Simulation summary

| Crystal | Space group | System | Functional | Remark | Result | experimental value |
|---|---|---|---|---|---|---|
| Nb5Se2 | I4/mmm | sheet, 1 layer | r²SCAN+D3(BJ) | - | enthalpy of formation -0.45 eV atom⁻¹ | - |
| Ti-Ag-Al compound Ti2AgAl3 | No. 166 | Si_Al defect, 1-in-12 replacement | LDA | doubtful: it includes the strain energy of another functional's geometry | ΔE_sub -0.25 eV | - |
| Hf4SiP | No. 124 | - | PET-OMAD-S (machine-learned potential) | - | second-order elastic constant C44 90.68 GPa; Poisson's ratio ν_H in the Hill approximation 0.246; speed of sound (longitudinal, polycrystalline) 4.430 km/s; S-wave velocity of the polycrystalline material 2.571 km/s; Debye temperature from elastic constants 325.4 K | - |
| MnIr3 | I4/mmm | Fe substituting for Mn, 1 in 8 | OFR2 | - | density of electronic states g(E) within roughly 0.4 eV on either side of the Fermi level 0.904 states/eV per atom; spin polarization near E_F 1.09 %; net spin magnetisation per cell 0.494 μ_B; maximum site-projected spin moment 3.094 μ_B | - |
| BiSbSe3 | No. 31 | free-standing 2D crystal, layer count 1 | LDA | doubtful: it includes the strain energy of another functional's geometry | enthalpy of formation -0.18 eV atom⁻¹ | - |
| alpha-Co | No. 194 | - | r²SCAN+rVV10 | - | density of electronic states g(E) within roughly 0.4 eV on either side of the Fermi level 0.817 states/eV per atom; spin polarization near E_F -66.98 %; maximum site-projected spin moment 1.788 μ_B | ordered moment 1.71 μB (powder, for Co) |
| Ba-Zn compound BaZn | No. 221 | (110) facet, 16.9 Å slab | vdW-DF3-opt1 | - | WF 2.73 eV | - |
| palladium indium antimonide (Pd3In2Sb) | No. 63 | (100) facet, 12.2 Å slab | HSE06 | - | WF 4.29 eV | - |